{"formula": "ZrMo3Se2Te6", "sg": "P3m1", "xc": "N12", "DOS near EF (about ±0.4 eV) [states/eV per atom]": 0.312}
{"formula": "AuSn₂Bi", "sg": "P4/mmm", "xc": "BLYP", "DOS near EF (about ±0.2 eV) [states/eV per atom]": 0.496, "average vF [10⁵ m/s]": 9.149}
{"formula": "Cs₂ZnClI₃", "sg": "Immm", "xc": "PET-OMat-S (machine-learned potential)", "remark": "without LO-TO splitting", "highest Γ-point phonon frequency [cm⁻¹]": 135}
{"formula": "RuCoNi2Si8", "sg": "R-3m", "case": "at 3 GPa", "xc": "GFN1-xTB (tight binding)", "atomic volume [A^3/atom]": 14.5}
{"formula": "Hf2AlO", "sg": "P63/mmc", "xc": "WC", "B0 [GPa]": 159}
{"formula": "Co₂NiCu₂", "sg": "C2/m", "case": "uniaxially strained by +1% along [010]", "xc": "PBEsol+DMFT", "largest local d moment surviving at long times in the paramagnet [Bohr magnetons]": 1.019, "largest equal-time local magnetic moment of any d shell [Bohr magnetons]": 1.647, "quasiparticle mass enhancement": 2.671}
{"formula": "Pd₂AuSn", "sg": "Pmmm", "xc": "LDA", "remark": "doubtful: it includes the strain energy of another functional's geometry", "ΔHf [eV atom⁻¹]": -0.35}
{"formula": "La₄Ga₃FeO₁₂", "sg": "P1̄", "xc": "HSE06", "atomic volume [A^3/atom]": 11.9}
{"formula": "InSb4Te7", "sg": "P-3m1", "case": "-1.6% biaxial strain in the (0001) plane", "xc": "r2SCAN+D3(BJ)", "cell parameter a [Å]": 4.219, "length of lattice vector c [Å]": 24.57, "density [g/cc]": 6.555, "mean nearest-neighbour (NN) spacing [Å]": 3.018, "minimum first-shell distance around Te [Å]": 2.986, "longest Te bond length in the first coordination shell [Å]": 3.163}
{"formula": "Mg₃Cu₃Bi₄", "sg": "P4̄3m", "xc": "PET-OMat-S (machine-learned potential)", "polycrystalline P-wave velocity [km s⁻¹]": 2.605, "S-wave velocity of the polycrystalline material [km s⁻¹]": 0.522, "Debye temperature from elastic wave velocities [K]": 58.87}
{"formula": "VPd₃", "sg": "P6₃/mmc", "xc": "rVV10", "lowest zone-center optical phonon frequency (negative if imaginary) [cm⁻¹]": 58.78}
{"formula": "W₂CoPt₄Cu", "sg": "P4/mmm", "xc": "EAM (force field)", "B0 [GPa]": 231}
{"formula": "face-centered cubic Ru", "xc": "AM05", "calculated band gap Eg [eV]": 0.00, "observed": "Ru (hexagonal, P63/mmc): band gap 0 eV (a metal, no gap)"}
{"formula": "KAlSe2", "sg": "C2/c", "xc": "PBEsol", "density [g/cc]": 3.176, "mean nearest-neighbour (NN) spacing [Å]": 2.633, "cell parameter a [Å]": 8.040, "unit-cell parameter b [Å]": 11.00, "length of lattice vector c [Å]": 6.070, "β (conventional cell) [degrees]": 119.2}
{"formula": "Hf₄BC₃", "sg": "Pm3̄m", "xc": "PET-MAD-S 1.6 (machine-learned potential)", "GH [GPa]": 158.2, "E_Hill [GPa]": 375.1, "second-order elastic constant C11 [GPa]": 441.9, "second-order elastic constant C12 [GPa]": 77.47, "second-order elastic constant C44 [GPa]": 143.9, "VRH Poisson's ratio": 0.186}
{"formula": "Li₄WO₅", "sg": "I4", "xc": "HSE06", "GH [GPa]": 52.41, "E_Hill [GPa]": 123.5, "second-order elastic constant C11 [GPa]": 92.05, "second-order elastic constant C12 [GPa]": 26.93, "second-order elastic constant C13 [GPa]": 61.44, "second-order elastic constant C33 [GPa]": 134.9}
{"formula": "LaNb₂Si₂C", "sg": "P4/mmm", "xc": "r2SCAN+rVV10", "remark": "doubtful: it includes the strain energy of another functional's geometry", "ΔHf [eV atom⁻¹]": -0.68}
{"formula": "CaAl2SnO6", "sg": "P-3m1", "xc": "MACE-MPA-0+D3(BJ) (machine-learned potential)", "lowest zone-center optical phonon frequency (negative if imaginary) [cm⁻¹]": 108.7}
{"formula": "YMnFeGe₂", "sg": "I4̄m2", "xc": "r2SCAN", "net magnetization [μB/atom]": 1.19}
{"formula": "Fe3Pd3Pt2Ni2", "sg": "Pm", "case": "+3.6% shear strain between [100] and [010]", "xc": "PBEsol", "mean nearest-neighbour (NN) spacing [Å]": 2.493, "minimum first-shell distance around Fe [Å]": 2.409, "longest Fe bond length in the first coordination shell [Å]": 2.954}
{"formula": "ordered SnS₁.₅Se₀.₅", "sg": "C2/m", "case": "under biaxial strain of +2% in the (001) plane, other dimensions fixed", "xc": "rev-vdW-DF2", "remark": "doubtful", "hole effective mass mh* harmonically averaged over directions [mₑ]": 0.921}
{"formula": "COS", "sg": "R3m", "xc": "optB88-vdW", "remark": "without LO-TO splitting", "highest Γ-point phonon frequency [cm⁻¹]": 1947, "observed": "COS (R3m): highest zone-centre phonon 2004 cm⁻¹ (film, 65 K, infrared transmission at normal incidence)"}
{"formula": "K₂CaH₄", "sg": "I4/mmm", "xc": "PBEsol", "calculated band gap Eg [eV]": 3.22}
{"formula": "VO₂", "sg": "Pa3̄", "case": "lattice parameters set to SnO₂ values", "xc": "TPSS", "DOS near EF (about ±0.4 eV) [states/eV per atom]": 0.629, "degree of spin polarisation around EF [%]": 99.69, "maximum atom-resolved spin moment [Bohr magnetons]": 1.209}
{"formula": "Sr₂YBiO₂Te₃", "sg": "Cm", "xc": "SevenNet-l3i5 (machine-learned potential)", "atomic volume [A^3/atom]": 28.5}
{"formula": "La₂RhGa₄Ge₂", "sg": "I4/mmm", "xc": "PBEsol", "lowest zone-center optical phonon frequency (negative if imaginary) [cm⁻¹]": 63.92}
{"formula": "CdSbI", "sg": "P21/m", "xc": "r2SCAN+D3(BJ)", "remark": "doubtful", "atomic volume [A^3/atom]": 38.6}
{"formula": "SrMoSe₃", "sg": "Pm3̄m", "xc": "HSE06", "atomic volume [A^3/atom]": 24.7}
{"formula": "ScSH", "sg": "P6̄m2", "xc": "QSGW", "calculated lowest direct bandgap [eV]": 2.263}
{"formula": "Ca₂ScBiO₆", "sg": "Fm3̄m", "xc": "TM", "hole effective mass mh* harmonically averaged over directions [mₑ]": 1.198}
{"formula": "Ge2Se5", "sg": "C2/m", "xc": "r2SCAN", "remark": "doubtful", "hole effective mass mh* harmonically averaged over directions [mₑ]": 0.243}
{"formula": "MoAu₅", "sg": "P6̄2m", "xc": "PBEsol", "net magnetization [μB/atom]": 0.14}